Relaxed structures from a DFT study of Ir on Mg's site in MgF2 (P42/mnm)

They can include metastable forms and reference structures, such as a clean host or a free molecule. Learned potentials proposed many of the starting structures, and made any amorphous part.

A periodic cell (F52IrMg25, charge -1, net moment 2 μB), relaxed in HSE06:
78
Lattice="9.2388 0 -3.0447 0 4.6194 -9.1341 4.6194 9.2388 0" pbc="T T T"
Mg 6.886 6.954 -10.64
F 10.148 8.318 -10.642
F 8.351 10.124 -10.649
Mg 11.526 11.532 -10.625
F 10.144 12.952 -10.628
F 8.171 5.627 -10.291
Ir 0.001 4.618 -9.132
Mg 4.592 4.639 -9.132
Mg 9.232 4.62 -9.084
F 10.646 6.049 -9.107
F 1.539 6.114 -9.142
F 5.904 6.1 -9.096
F 3.248 7.878 -9.137
F 7.774 7.916 -9.103
Mg 9.238 9.216 -9.126
Mg 4.629 9.269 -9.136
F 6.043 10.636 -9.14
F 10.623 10.62 -9.122
F 7.861 12.441 -9.134
F 12.441 12.433 -9.103
F 12.947 10.149 -7.67
F 5.529 3.733 -7.639
F 3.699 5.519 -7.58
F 8.332 5.554 -7.557
Mg 2.33 6.943 -7.593
Mg 6.92 6.931 -7.613
F 5.523 8.342 -7.613
F 10.148 8.328 -7.599
F 8.335 10.13 -7.622
F 3.714 10.155 -7.608
Mg 6.965 11.527 -7.602
Mg 11.54 11.546 -7.601
F 1.05 3.601 -7.24
F 3.326 3.149 -6.056
F 7.766 3.302 -6.112
Mg 4.638 4.608 -6.093
Mg 9.228 4.613 -6.074
F 6.022 6.018 -6.088
F 10.638 6.006 -6.091
F 7.84 7.84 -6.09
F 3.225 7.852 -6.087
Mg 4.635 9.244 -6.104
Mg 9.225 9.25 -6.086
F 6.097 10.555 -6.066
F 10.537 10.709 -6.122
F 12.812 10.256 -4.938
Mg 2.322 2.312 -4.578
Mg 6.898 2.33 -4.576
F 5.528 3.728 -4.556
F 10.149 3.703 -4.57
F 3.715 5.529 -4.579
F 8.34 5.516 -4.566
Mg 2.312 6.929 -4.567
Mg 6.943 6.926 -4.565
Mg 11.533 6.915 -4.585
F 5.531 8.303 -4.621
F 10.164 8.339 -4.599
F 0.915 3.708 -4.508
F 8.334 10.125 -4.539
F 1.422 1.425 -3.075
F 3.24 3.238 -3.056
Mg 4.625 4.642 -3.052
F 6.089 5.942 -3.075
F 3.218 7.808 -3.071
F 7.959 7.757 -3.083
Mg 4.631 9.237 -3.094
F 6.002 1.416 -3.044
F 7.819 3.222 -3.038
Mg 9.234 4.588 -3.043
F 10.615 5.979 -3.041
F 12.324 7.744 -3.036
Mg 9.271 9.219 -3.046
F 5.693 8.23 -1.889
F 3.718 0.905 -1.55
Mg 2.337 2.326 -1.553
F 5.512 3.733 -1.53
F 3.715 5.539 -1.536
Mg 6.977 6.903 -1.539

A periodic cell (F52IrMg25, charge -2, net moment 1 μB), relaxed in HSE06 with forces of up to 0.29 eV/Å left:
78
Lattice="9.2388 0 -3.0447 0 4.6194 -9.1341 4.6194 9.2388 0" pbc="T T T"
Mg 6.902 7.019 -10.659
F 10.173 8.39 -10.669
F 8.411 10.179 -10.731
Mg 11.674 11.598 -10.697
F 10.178 12.981 -10.642
F 8.184 5.669 -10.436
Mg 4.604 4.654 -9.161
Mg 9.256 4.687 -9.217
F 1.442 6.154 -9.188
F 3.292 7.847 -9.2
Mg 9.249 9.306 -9.164
F 6.207 10.522 -9.244
F 7.885 12.453 -9.179
F 5.927 6.127 -9.127
F 10.538 6.204 -9.11
F 7.808 7.952 -9.128
Mg 4.57 9.368 -9.109
F 10.612 10.736 -9.137
F 12.492 12.483 -9.071
F 4.361 11.699 -8.241
Mg 2.282 6.92 -7.664
Mg 6.86 11.617 -7.667
F 5.561 3.783 -7.632
F 3.716 5.538 -7.621
F 8.311 5.573 -7.604
Mg 6.914 6.975 -7.65
Mg 11.517 6.951 -7.649
F 5.546 8.413 -7.623
F 10.154 8.431 -7.632
F 8.312 10.205 -7.643
F 12.935 10.161 -7.622
Mg 11.549 11.589 -7.625
F 3.401 9.791 -7.495
F 1.381 3.993 -7.265
F 3.39 3.1 -6.052
F 7.851 3.26 -6.103
Mg 4.606 4.636 -6.112
Mg 9.261 4.67 -6.129
F 6.008 6.065 -6.109
F 10.637 6.091 -6.103
F 3.293 7.717 -6.085
F 7.829 7.877 -6.138
Mg 4.588 9.208 -6.082
Mg 9.192 9.327 -6.132
F 5.98 10.661 -6.12
F 10.6 10.73 -6.104
F 10.086 8.377 -4.69
F 12.855 10.216 -4.674
Mg 2.301 2.345 -4.609
Mg 6.92 2.388 -4.572
F 0.942 3.785 -4.567
F 5.558 3.786 -4.584
F 10.188 3.773 -4.624
F 3.664 5.492 -4.589
F 8.351 5.546 -4.61
Mg 6.957 6.958 -4.599
Mg 11.603 7.086 -4.615
F 5.581 8.373 -4.611
F 8.289 10.138 -4.556
Ir 13.095 8.648 -3.292
F 3.246 7.865 -3.23
F 1.362 1.478 -3.099
F 5.971 1.512 -3.072
F 3.239 3.22 -3.073
F 7.848 3.289 -3.065
Mg 4.612 4.648 -3.058
Mg 9.319 4.649 -3.089
F 6.073 5.988 -3.119
F 10.692 6.092 -3.095
F 7.973 7.784 -3.121
Mg 9.32 9.232 -3.079
Mg 4.639 9.254 -3.046
F 5.734 8.281 -1.843
F 3.722 0.893 -1.592
F 3.701 5.557 -1.571
Mg 7.012 6.923 -1.587
Mg 2.315 2.302 -1.542
F 5.51 3.77 -1.543

A periodic cell (F52IrMg25, charge -3), relaxed in HSE06 with forces of up to 0.11 eV/Å left:
78
Lattice="9.2388 0 -3.0447 0 4.6194 -9.1341 4.6194 9.2388 0" pbc="T T T"
Mg 6.911 7.014 -10.706
F 10.162 8.37 -10.673
Mg 11.65 11.559 -10.658
F 8.467 10.236 -10.644
F 10.169 12.92 -10.554
F 8.092 5.621 -10.17
Mg 4.599 4.652 -9.161
F 1.346 6.178 -9.22
F 3.207 7.886 -9.162
Mg 9.264 9.274 -9.15
F 6.146 10.601 -9.155
Mg 9.271 4.617 -9.146
F 5.864 6.142 -9.11
F 10.64 6.067 -9.137
F 7.807 7.966 -9.13
Mg 4.479 9.509 -9.134
F 10.641 10.675 -9.095
F 12.523 12.399 -9.094
F 7.887 12.459 -9.126
F 3.736 11.542 -9.035
Mg 6.896 6.977 -7.679
F 10.166 8.345 -7.669
F 5.571 3.762 -7.641
F 3.663 5.514 -7.629
F 8.335 5.572 -7.566
Mg 2.29 6.946 -7.646
F 5.502 8.401 -7.634
F 12.974 10.136 -7.579
F 8.363 10.2 -7.636
Mg 11.584 11.541 -7.587
Mg 6.919 11.588 -7.643
F 1.036 3.717 -7.418
F 3.531 9.919 -7.372
F 7.761 7.913 -6.184
Mg 9.23 9.258 -6.156
F 3.316 3.18 -6.104
F 7.864 3.287 -6.135
Mg 4.652 4.64 -6.127
Mg 9.292 4.659 -6.116
F 10.682 6.014 -6.14
F 6.011 6.074 -6.124
F 3.271 7.736 -6.072
F 6.057 10.612 -6.105
F 10.64 10.659 -6.097
Mg 4.655 9.177 -6.016
F 9.954 8.12 -4.825
F 5.592 3.741 -4.672
Mg 2.369 2.298 -4.615
F 0.968 3.733 -4.57
F 10.202 3.79 -4.593
F 3.743 5.492 -4.605
F 8.377 5.584 -4.644
Mg 2.336 6.904 -4.558
Mg 6.988 6.987 -4.582
F 5.58 8.331 -4.56
F 8.37 10.112 -4.602
Mg 7.066 2.345 -4.508
Mg 11.716 7.102 -4.505
Ir 8.65 0.712 -3.5
F 11.569 8.814 -3.365
F 1.46 1.451 -3.138
F 3.278 3.196 -3.11
Mg 4.722 4.56 -3.085
Mg 9.269 4.692 -3.086
F 6.146 5.936 -3.126
F 10.629 6.109 -3.056
F 3.236 7.848 -3.116
F 8.038 7.78 -3.094
Mg 9.478 9.192 -3.118
F 5.712 1.732 -2.996
F 7.656 3.622 -2.962
Mg 4.622 9.319 -2.846
F 5.764 8.163 -1.872
F 3.632 5.447 -1.758
F 3.685 0.861 -1.554
Mg 2.328 2.314 -1.589
Mg 7.038 6.906 -1.56
F 5.492 3.821 -1.424

A periodic cell (F52IrMg25, charge -5), relaxed in HSE06 with forces of up to 0.23 eV/Å left:
78
Lattice="9.2388 0 -3.0447 0 4.6194 -9.1341 4.6194 9.2388 0" pbc="T T T"
Mg 6.843 6.774 -10.785
F 8.397 10.188 -10.656
Mg 11.627 11.757 -10.748
F 10.169 8.352 -10.63
F 9.799 12.569 -10.414
F 8.557 6.075 -10.224
Mg 4.57 4.617 -9.15
Mg 9.221 4.658 -9.2
F 5.99 6.014 -9.09
F 1.553 6.063 -9.133
F 3.207 7.947 -9.137
Mg 9.254 9.268 -9.131
Mg 4.471 9.537 -9.135
F 6.193 10.586 -9.087
F 3.84 11.444 -9.136
F 7.774 8.059 -9
F 10.67 10.587 -9.031
F 7.731 12.54 -9.043
F 12.447 12.49 -9.042
Mg 6.901 7.006 -7.673
F 5.48 3.7 -7.637
F 3.756 5.575 -7.606
F 8.377 5.629 -7.586
Mg 2.289 6.926 -7.627
F 10.151 8.271 -7.647
F 5.447 8.354 -7.595
F 13.001 10.14 -7.588
F 8.404 10.226 -7.58
Mg 11.571 11.542 -7.594
Mg 6.917 11.562 -7.578
F 0.96 3.603 -7.355
F 3.574 10.028 -7.334
F 7.772 3.401 -6.253
F 10.697 5.923 -6.153
F 3.292 3.194 -6.053
Mg 9.266 4.604 -6.123
Mg 4.66 4.655 -6.127
F 6.031 6.083 -6.138
F 3.243 7.758 -6.051
F 7.697 7.944 -6.15
Mg 9.25 9.203 -6.116
F 6.1 10.536 -6.057
F 10.646 10.616 -6.13
F 1.559 5.928 -6.045
Mg 4.631 9.172 -6.018
F 8.622 1.485 -4.968
F 9.829 7.92 -4.85
F 5.708 3.828 -4.793
Mg 2.369 2.255 -4.574
F 0.904 3.651 -4.582
F 10.155 3.707 -4.585
F 3.809 5.473 -4.58
F 8.366 5.541 -4.614
Mg 6.979 6.937 -4.564
F 8.427 10.113 -4.599
Mg 2.366 6.829 -4.54
Mg 11.666 7.104 -4.49
F 5.529 8.268 -4.538
Mg 6.882 2.12 -4.426
F 3.24 7.837 -3.157
F 3.097 3.245 -3.083
Mg 9.261 4.617 -3.062
F 6.142 5.906 -3.072
F 10.675 5.95 -3.059
F 7.906 7.813 -3.076
Mg 9.661 9.064 -3.066
Ir 12.161 9.21 -3.061
F 6.18 10.522 -3.12
F 5.385 2.349 -3.037
F 7.78 3.376 -3.023
Mg 4.811 4.329 -3.037
Mg 4.619 9.254 -2.908
F 3.687 5.384 -1.83
F 5.617 8.211 -1.716
F 3.779 0.904 -1.534
Mg 2.311 2.255 -1.533
Mg 6.981 6.948 -1.516
F 5.596 3.857 -1.248

A periodic cell (F52IrMg25, charge -1), relaxed in HSE06 with forces of up to 0.10 eV/Å left:
78
Lattice="9.2388 0 -3.0447 0 4.6194 -9.1341 4.6194 9.2388 0" pbc="T T T"
Mg 6.857 6.988 -10.615
F 10.135 8.313 -10.634
F 8.392 10.137 -10.641
Mg 11.537 11.557 -10.624
F 10.176 12.98 -10.612
F 8.031 5.741 -9.97
F 6.047 10.623 -9.158
F 7.869 12.435 -9.151
Ir 0.001 4.623 -9.132
Mg 4.585 4.644 -9.13
Mg 9.211 4.638 -9.094
F 10.659 6.015 -9.102
F 1.468 6.063 -9.147
F 5.78 6.175 -9.058
F 3.213 7.849 -9.136
F 7.701 8.034 -9.067
Mg 4.62 9.248 -9.137
Mg 9.232 9.235 -9.111
F 10.639 10.627 -9.114
F 12.481 12.401 -9.091
F 5.538 3.727 -7.623
F 3.655 5.495 -7.582
Mg 2.296 6.928 -7.595
Mg 6.921 6.926 -7.622
F 10.133 8.317 -7.606
F 5.504 8.361 -7.597
F 12.94 10.138 -7.622
F 3.697 10.163 -7.628
F 8.362 10.192 -7.585
Mg 11.548 11.545 -7.589
Mg 6.93 11.557 -7.643
F 0.925 3.703 -7.512
F 8.324 5.529 -7.476
F 3.232 3.213 -6.097
F 7.842 3.198 -6.067
Mg 4.628 4.618 -6.095
Mg 9.258 4.594 -6.065
F 6.016 6.014 -6.087
F 10.668 5.999 -6.083
F 7.847 7.843 -6.091
F 3.194 7.859 -6.096
Mg 9.235 9.239 -6.083
Mg 4.604 9.263 -6.114
F 10.631 10.644 -6.082
F 6.021 10.658 -6.111
F 5.537 8.327 -4.703
F 12.936 10.152 -4.666
Mg 2.315 2.312 -4.59
F 0.922 3.719 -4.557
F 5.502 3.666 -4.592
F 10.166 3.695 -4.55
F 3.73 5.539 -4.573
F 8.357 5.495 -4.582
Mg 2.312 6.929 -4.567
Mg 6.942 6.932 -4.556
Mg 11.565 6.928 -4.583
F 10.209 8.363 -4.597
F 8.324 10.13 -4.554
Mg 6.933 2.299 -4.535
F 1.38 1.46 -3.088
F 3.224 3.23 -3.064
Mg 4.63 4.622 -3.068
F 6.158 5.828 -3.109
F 8.088 7.679 -3.122
F 3.207 7.84 -3.076
Mg 4.652 9.219 -3.084
F 5.994 1.422 -3.027
F 7.815 3.235 -3.02
Mg 9.242 4.609 -3.041
F 10.649 6.008 -3.042
F 12.394 7.792 -3.031
Mg 9.278 9.213 -3.048
F 5.845 8.129 -2.209
F 3.687 0.877 -1.566
Mg 2.325 2.299 -1.554
Mg 7.006 6.871 -1.563
F 5.47 3.721 -1.537
F 3.727 5.543 -1.543

A periodic cell (F52IrMg25, charge +3, net moment 2 μB), relaxed in DD-RSH-CAM with forces of up to 0.61 eV/Å left:
78
Lattice="9.2388 0 -3.0447 0 4.6194 -9.1341 4.6194 9.2388 0" pbc="T T T"
F 8.389 5.466 -10.759
F 10.2 8.267 -10.669
F 10.164 12.937 -10.663
Mg 6.769 7.074 -10.647
F 8.423 10.05 -10.627
Mg 11.411 11.431 -10.518
F 6.039 6.032 -9.171
F 10.627 5.998 -9.192
F 3.175 7.806 -9.152
F 7.847 7.763 -9.171
F 7.824 12.45 -9.154
F 12.452 12.48 -9.175
Mg 4.648 4.627 -9.14
F 1.282 5.896 -9.137
Mg 9.288 9.113 -9.101
Mg 4.585 9.29 -9.146
F 6.03 10.699 -9.15
Ir 4.629 13.85 -9.135
F 10.624 10.586 -9.033
Mg 9.236 4.614 -8.924
F 0.852 3.764 -7.72
F 3.685 5.544 -7.656
F 5.502 8.36 -7.67
F 12.977 10.198 -7.669
F 5.517 3.721 -7.611
Mg 6.915 6.937 -7.596
F 10.169 8.273 -7.575
F 8.391 10.045 -7.616
F 3.687 10.192 -7.641
Mg 7.102 11.415 -7.634
Mg 11.529 11.557 -7.563
F 8.299 5.494 -7.545
Mg 2.463 7.037 -7.508
F 3.19 3.234 -6.153
F 10.616 5.965 -6.155
Mg 4.661 9.285 -6.151
F 6.039 10.69 -6.16
Mg 4.596 4.663 -6.116
F 6.008 6.045 -6.095
F 7.856 7.812 -6.083
Mg 9.267 9.195 -6.063
F 7.824 3.168 -6.018
Mg 9.202 4.573 -6.028
F 3.247 7.894 -6.024
F 10.673 10.624 -6.025
Mg 11.4 6.82 -4.671
Mg 2.334 2.301 -4.614
F 5.472 3.814 -4.562
F 3.694 5.585 -4.602
Mg 2.312 6.929 -4.568
Mg 6.947 6.922 -4.582
F 5.564 8.364 -4.633
F 8.346 10.137 -4.567
F 8.39 0.853 -4.454
Mg 6.761 2.444 -4.543
F 0.886 3.66 -4.509
F 10.176 3.667 -4.537
F 8.36 5.498 -4.509
F 10.18 8.315 -4.522
Mg 4.626 9.244 -3.253
F 3.239 3.272 -3.144
Mg 4.575 4.745 -3.077
F 1.41 1.378 -3.003
F 6.041 1.408 -3.024
F 7.836 3.156 -3.028
Mg 9.277 4.569 -3.031
F 6.017 6.094 -3.008
F 10.687 6.052 -3.026
F 7.825 7.826 -3.007
F 3.233 7.86 -2.987
F 12.577 7.956 -3.041
Mg 9.215 9.232 -3.038
Mg 2.452 2.426 -1.66
F 5.439 3.807 -1.551
F 3.701 0.922 -1.515
F 3.662 5.591 -1.51
Mg 7.094 6.785 -1.531
F 5.474 8.39 -1.424

A periodic cell (F52IrMg25, charge +2, net moment 1 μB), relaxed in DD-RSH-CAM with forces of up to 0.13 eV/Å left:
78
Lattice="9.2388 0 -3.0447 0 4.6194 -9.1341 4.6194 9.2388 0" pbc="T T T"
F 8.369 5.485 -10.709
Mg 6.827 7.024 -10.65
F 10.177 8.294 -10.666
F 10.156 12.945 -10.661
F 8.39 10.085 -10.638
Mg 11.468 11.479 -10.57
F 6.04 6.027 -9.159
F 10.635 6.008 -9.168
F 7.845 7.789 -9.158
F 12.454 12.47 -9.155
Mg 4.639 4.623 -9.137
F 1.34 5.95 -9.136
F 3.184 7.809 -9.145
Mg 9.274 9.162 -9.114
Mg 4.597 9.264 -9.141
F 10.636 10.613 -9.079
F 6.023 10.684 -9.143
F 7.819 12.453 -9.146
Mg 9.239 4.616 -8.99
F 0.873 3.748 -7.667
F 5.518 3.719 -7.611
F 3.696 5.534 -7.64
F 8.316 5.508 -7.571
Mg 6.921 6.935 -7.601
F 10.162 8.298 -7.59
F 5.512 8.351 -7.648
F 8.374 10.085 -7.616
F 3.701 10.172 -7.631
F 12.966 10.175 -7.648
Mg 7.042 11.457 -7.624
Mg 11.536 11.556 -7.585
Mg 2.4 6.992 -7.546
F 3.195 3.226 -6.128
Mg 4.604 4.647 -6.105
F 6.017 6.036 -6.093
F 10.631 5.995 -6.122
F 7.847 7.821 -6.085
F 3.232 7.863 -6.055
Mg 9.258 9.21 -6.073
Mg 4.644 9.262 -6.128
F 10.668 10.631 -6.05
F 6.033 10.673 -6.132
F 7.83 3.185 -6.046
Mg 9.22 4.596 -6.05
Mg 2.327 2.302 -4.593
Mg 6.819 2.402 -4.555
F 5.488 3.774 -4.562
F 3.701 5.559 -4.587
Mg 2.312 6.929 -4.567
Mg 6.942 6.922 -4.577
Mg 11.464 6.867 -4.631
F 5.547 8.35 -4.607
F 8.345 10.138 -4.567
F 0.896 3.683 -4.53
F 10.162 3.686 -4.547
F 8.352 5.507 -4.53
F 10.167 8.324 -4.538
F 12.987 10.112 -4.515
Mg 4.624 9.242 -3.189
F 3.226 3.244 -3.098
Mg 4.588 4.695 -3.063
F 1.408 1.388 -3.023
F 6.044 1.404 -3.033
F 7.84 3.173 -3.036
Mg 9.266 4.594 -3.037
F 10.679 6.048 -3.033
F 6.018 6.068 -3.021
F 3.228 7.85 -3.01
F 7.824 7.83 -3.02
F 12.523 7.908 -3.037
Mg 9.223 9.235 -3.041
Mg 2.394 2.377 -1.607
F 3.707 0.912 -1.516
F 5.473 3.771 -1.539
F 3.685 5.564 -1.511
Mg 7.037 6.832 -1.528
F 5.496 8.37 -1.474
Ir 4.624 9.237 -0.001

A periodic cell (F52IrMg25, charge +1), relaxed in DD-RSH-CAM with forces of up to 0.24 eV/Å left:
78
Lattice="9.2388 0 -3.0447 0 4.6194 -9.1341 4.6194 9.2388 0" pbc="T T T"
F 8.346 5.509 -10.654
Mg 6.881 6.973 -10.653
F 10.162 8.317 -10.657
F 10.146 12.948 -10.655
F 8.36 10.112 -10.647
Mg 11.506 11.511 -10.614
Mg 4.628 4.623 -9.135
F 1.411 6.023 -9.137
F 6.033 6.028 -9.145
F 10.642 6.018 -9.149
F 3.207 7.827 -9.14
F 7.839 7.812 -9.144
Mg 9.257 9.201 -9.123
Mg 4.611 9.254 -9.14
F 10.641 10.63 -9.108
F 6.027 10.665 -9.139
F 7.826 12.453 -9.139
F 12.451 12.458 -9.141
Mg 9.239 4.617 -9.049
F 0.896 3.724 -7.608
F 5.52 3.718 -7.611
F 3.711 5.53 -7.622
F 8.329 5.515 -7.587
Mg 6.925 6.933 -7.606
Mg 2.358 6.963 -7.58
F 5.521 8.345 -7.632
F 10.153 8.318 -7.602
F 8.354 10.117 -7.614
F 3.709 10.154 -7.621
F 12.962 10.156 -7.634
Mg 6.985 11.503 -7.617
Mg 11.541 11.553 -7.599
F 3.207 3.219 -6.107
F 7.831 3.201 -6.069
Mg 4.614 4.634 -6.096
Mg 9.231 4.609 -6.064
F 6.023 6.031 -6.09
F 10.639 6.013 -6.104
F 3.224 7.846 -6.074
F 7.84 7.827 -6.088
Mg 4.633 9.249 -6.115
Mg 9.248 9.225 -6.082
F 10.655 10.64 -6.071
F 6.032 10.657 -6.108
Mg 2.321 2.305 -4.58
Mg 6.873 2.358 -4.561
F 5.507 3.743 -4.563
F 10.155 3.704 -4.557
F 3.709 5.54 -4.575
Mg 2.312 6.929 -4.567
Mg 6.938 6.925 -4.572
Mg 11.506 6.896 -4.597
F 5.534 8.342 -4.591
F 10.152 8.327 -4.556
F 8.343 10.14 -4.566
F 12.966 10.137 -4.572
F 0.901 3.702 -4.544
F 8.342 5.513 -4.546
F 3.221 3.226 -3.069
Mg 4.605 4.656 -3.053
Mg 4.624 9.241 -3.13
F 1.411 1.399 -3.038
F 6.037 1.404 -3.041
F 7.837 3.191 -3.041
Mg 9.253 4.603 -3.039
F 6.024 6.045 -3.034
F 10.656 6.03 -3.039
F 3.221 7.84 -3.03
F 7.83 7.829 -3.033
F 12.451 7.834 -3.038
Mg 9.235 9.234 -3.043
Mg 2.355 2.345 -1.562
F 3.718 0.91 -1.523
F 5.505 3.742 -1.532
F 3.701 5.54 -1.52
Mg 6.986 6.879 -1.525
F 5.521 8.347 -1.527
Ir 4.62 9.235 -0.001

A periodic cell (F52IrMg25, net moment 1 μB), relaxed in DD-RSH-CAM with forces of up to 0.19 eV/Å left:
78
Lattice="9.2388 0 -3.0447 0 4.6194 -9.1341 4.6194 9.2388 0" pbc="T T T"
Mg 6.888 6.963 -10.615
F 10.146 8.325 -10.645
F 8.359 10.125 -10.65
Mg 11.521 11.532 -10.625
F 10.147 12.957 -10.641
F 8.215 5.631 -10.334
Mg 4.61 4.628 -9.13
Mg 9.211 4.644 -9.054
F 10.659 6.028 -9.119
F 1.449 6.058 -9.137
F 5.944 6.079 -9.092
F 3.217 7.84 -9.136
F 7.78 7.901 -9.093
Mg 9.236 9.225 -9.12
Mg 4.619 9.255 -9.14
F 10.637 10.632 -9.117
F 6.029 10.662 -9.145
F 12.449 12.431 -9.114
F 7.826 12.456 -9.144
F 5.518 3.715 -7.613
F 3.697 5.517 -7.604
Mg 2.331 6.949 -7.587
Mg 6.915 6.94 -7.601
F 10.14 8.329 -7.607
F 5.512 8.358 -7.615
F 12.961 10.141 -7.633
F 3.708 10.154 -7.622
F 8.35 10.153 -7.602
Mg 6.949 11.541 -7.622
Mg 11.544 11.543 -7.6
F 0.9 3.723 -7.525
F 8.319 5.527 -7.542
F 3.216 3.215 -6.096
F 7.83 3.201 -6.076
Mg 4.62 4.622 -6.093
Mg 9.239 4.604 -6.066
F 6.022 6.023 -6.089
F 10.647 6.011 -6.094
F 3.216 7.847 -6.084
F 7.841 7.834 -6.089
Mg 9.243 9.236 -6.085
Mg 4.624 9.254 -6.112
F 10.647 10.643 -6.082
F 6.033 10.657 -6.102
F 12.963 10.136 -4.653
Mg 2.318 2.314 -4.578
Mg 6.914 2.317 -4.556
F 5.512 3.705 -4.576
F 10.155 3.703 -4.556
F 3.723 5.529 -4.571
F 8.351 5.5 -4.563
Mg 2.312 6.929 -4.566
Mg 6.948 6.917 -4.577
Mg 11.532 6.909 -4.591
F 5.543 8.331 -4.636
F 10.166 8.341 -4.574
F 8.345 10.142 -4.565
F 0.902 3.717 -4.544
F 1.414 1.427 -3.065
F 3.226 3.226 -3.06
Mg 4.627 4.632 -3.058
F 6.083 5.956 -3.086
F 3.203 7.83 -3.059
F 7.919 7.778 -3.086
Mg 4.652 9.214 -3.123
F 6.037 1.402 -3.034
F 7.835 3.195 -3.033
Mg 9.244 4.603 -3.037
F 10.646 6.018 -3.042
F 12.414 7.8 -3.039
Mg 9.252 9.23 -3.048
F 5.649 8.225 -1.846
Mg 2.341 2.325 -1.553
Mg 6.975 6.894 -1.563
F 3.716 0.9 -1.537
F 5.504 3.732 -1.528
F 3.716 5.533 -1.533
Ir 4.623 9.234 -0.007

A periodic cell (F52IrMg25, charge -1, net moment 2 μB), relaxed in DD-RSH-CAM:
78
Lattice="9.2388 0 -3.0447 0 4.6194 -9.1341 4.6194 9.2388 0" pbc="T T T"
F 8.334 10.118 -10.651
Mg 6.899 6.94 -10.633
F 10.139 8.335 -10.634
Mg 11.507 11.512 -10.635
F 10.12 12.946 -10.63
F 8.204 5.626 -10.313
Ir 0.001 4.618 -9.133
Mg 4.597 4.639 -9.13
Mg 9.233 4.62 -9.083
F 5.937 6.085 -9.093
F 10.666 6.056 -9.108
F 1.592 6.18 -9.136
F 3.277 7.901 -9.134
F 7.779 7.896 -9.098
Mg 9.224 9.223 -9.125
Mg 4.641 9.279 -9.136
F 10.616 10.623 -9.123
F 6.044 10.656 -9.136
F 12.421 12.424 -9.113
F 7.841 12.451 -9.132
F 12.957 10.144 -7.669
F 5.512 3.731 -7.63
F 3.722 5.527 -7.579
F 8.332 5.539 -7.559
Mg 6.923 6.931 -7.61
Mg 2.349 6.967 -7.591
F 10.135 8.335 -7.606
F 5.531 8.358 -7.609
F 3.721 10.142 -7.602
F 8.333 10.134 -7.614
Mg 6.957 11.541 -7.591
Mg 11.538 11.545 -7.613
F 1.029 3.61 -7.263
F 7.769 3.276 -6.121
Mg 4.635 4.61 -6.089
Mg 9.221 4.609 -6.076
F 6.03 6.023 -6.089
F 10.633 6.008 -6.098
F 3.23 7.849 -6.079
F 7.833 7.835 -6.09
Mg 4.642 9.249 -6.102
Mg 9.228 9.247 -6.089
F 6.094 10.582 -6.057
F 10.562 10.695 -6.13
F 3.301 3.163 -6.048
F 12.834 10.247 -4.915
Mg 2.324 2.313 -4.565
Mg 6.906 2.317 -4.587
F 5.53 3.724 -4.564
F 10.142 3.715 -4.576
F 3.728 5.523 -4.571
F 8.332 5.499 -4.569
Mg 2.312 6.929 -4.566
Mg 6.941 6.926 -4.569
Mg 11.514 6.891 -4.586
F 5.532 8.318 -4.619
F 10.141 8.331 -4.599
F 0.905 3.713 -4.51
F 8.35 10.126 -4.548
F 1.442 1.432 -3.065
F 3.247 3.234 -3.055
Mg 4.639 4.635 -3.052
F 6.084 5.962 -3.081
F 3.197 7.8 -3.07
F 7.925 7.773 -3.086
Mg 4.629 9.238 -3.095
F 6.021 1.407 -3.046
F 7.818 3.202 -3.042
Mg 9.222 4.578 -3.042
F 10.585 5.956 -3.044
F 12.272 7.679 -3.042
Mg 9.267 9.218 -3.048
F 5.66 8.23 -1.867
F 3.741 0.911 -1.548
Mg 2.356 2.347 -1.544
F 5.529 3.739 -1.527
F 3.724 5.523 -1.544
Mg 6.965 6.916 -1.545

A periodic cell (F52IrMg25, charge -2, net moment 1 μB), relaxed in DD-RSH-CAM with forces of up to 0.10 eV/Å left:
78
Lattice="9.2388 0 -3.0447 0 4.6194 -9.1341 4.6194 9.2388 0" pbc="T T T"
F 10.171 8.402 -10.663
F 8.391 10.172 -10.707
Mg 6.906 7.015 -10.647
Mg 11.623 11.541 -10.638
F 10.167 12.974 -10.639
F 8.185 5.709 -10.334
Mg 4.607 4.657 -9.159
Mg 9.253 4.674 -9.194
F 1.524 6.201 -9.181
F 3.304 7.872 -9.208
Mg 9.24 9.287 -9.159
F 6.132 10.615 -9.19
F 7.881 12.454 -9.176
F 5.933 6.126 -9.114
F 10.6 6.157 -9.126
F 7.786 7.965 -9.116
Mg 4.582 9.354 -9.12
F 10.623 10.698 -9.115
F 12.446 12.484 -9.047
F 4.117 11.817 -8.285
Mg 2.311 6.941 -7.657
Mg 11.528 6.939 -7.669
F 5.535 3.766 -7.631
F 3.732 5.532 -7.612
F 8.338 5.58 -7.583
Mg 6.924 6.967 -7.645
F 5.552 8.397 -7.627
F 10.127 8.402 -7.641
F 8.331 10.199 -7.643
F 12.965 10.165 -7.645
Mg 6.915 11.614 -7.637
Mg 11.55 11.584 -7.608
F 3.483 9.805 -7.496
F 1.304 3.876 -7.226
F 7.819 3.282 -6.103
Mg 4.623 4.635 -6.11
Mg 9.259 4.663 -6.119
F 6.034 6.054 -6.106
F 10.655 6.075 -6.126
F 3.278 7.738 -6.092
F 7.813 7.876 -6.135
Mg 4.618 9.198 -6.091
Mg 9.193 9.312 -6.135
F 6.025 10.643 -6.114
F 10.6 10.724 -6.114
F 3.377 3.125 -6.039
F 12.863 10.259 -4.788
Mg 11.579 7.07 -4.656
F 10.037 8.35 -4.703
Mg 2.312 2.345 -4.602
Mg 6.919 2.387 -4.576
F 5.551 3.775 -4.579
F 10.177 3.778 -4.614
F 3.702 5.498 -4.593
F 8.372 5.549 -4.601
Mg 6.968 6.954 -4.595
F 5.579 8.357 -4.631
F 8.318 10.149 -4.566
F 0.927 3.765 -4.542
Ir 13.033 8.733 -3.385
F 3.229 7.863 -3.273
F 1.405 1.468 -3.102
F 5.994 1.505 -3.067
F 3.241 3.231 -3.072
F 7.84 3.283 -3.063
Mg 9.306 4.649 -3.078
Mg 4.626 4.654 -3.059
F 6.097 5.981 -3.121
F 10.7 6.086 -3.078
F 7.962 7.784 -3.112
Mg 4.65 9.246 -3.084
Mg 9.32 9.227 -3.084
F 5.717 8.253 -1.9
F 3.753 0.901 -1.593
F 3.721 5.556 -1.579
Mg 6.992 6.933 -1.577
Mg 2.339 2.319 -1.549
F 5.531 3.786 -1.545
